Simulation summary

Tl3SeF (P2_1/m); DFT (PBEsol); cell volume per atom: 27.0 Å³ per atom
silver indium diselenide (R-3m), tellurium-for-selenium substitution, 1/26 substitution; HSE06 hybrid DFT; N(E) within ~0.4 eV of EF: 0.245 states/eV per atom
Ga4InNAs4 (Cm); PET-OMAD-S (machine-learned potential); cell volume per atom: 20.8 Å³ per atom
Ta2ZrSiC4 (P3m1), yttrium-for-zirconium substitution, 1/4 substitution; SCAN+rVV10; N(E) within ~0.4 eV of EF: 0.399 states/eV per atom
Ba3SiO (I4/mcm); r2SCANh; calculated band gap Eg: 0.54 eV; vs expt.: Ba3SiO (orthorhombic inverse perovskite, Pnma): band gap = 0.62 eV (ceramic, 300 K, diffuse reflectance)
HfCdF6(001) surface (Fm-3m), 4.2-Å-thick slab; r2SCAN meta-GGA; surface formation energy: 0.39 J/m2
Sn6Fe4Mg(001) surface (I-42m), 9.5-Å-thick slab; HISS (remark: doubtful); spin polarization near the Fermi level: -12.22 %
Ni3PtCo3(0001) surface (P6_3/m), 6.1-Å-thick slab; r2SCAN+rVV10; N(E) within ~0.2 eV of EF: 1.064 states/eV per atom; spin polarization near the Fermi level: -69.57 %; maximum local spin moment: 2.117 μ_B
BiMg5Ga2 (I4/mmm); BEEF-vdW; cell volume per atom: 22.5 Å³ per atom
Sn3GeSi8 (P3m1), neutral vacancy on the tin sublattice (next to 3 Ge and 1 Sn), 48-atom supercell, elemental reference states; DFT-LDA (remark: doubtful: it includes the strain energy of another functional's geometry); ΔEf: 2.37 eV
Gd2BaO4 (Fd-3m), neutral barium self-interstitial, periodic cell with 28 atoms; PBEsol+U (remark: doubtful); total spin magnetic moment of the cell: 56.66 μ_B; maximum local spin moment: 6.879 μ_B
HfWO4 (P4/nmm); PET-OMat-S (machine-learned potential); cell volume per atom: 10.8 Å³ per atom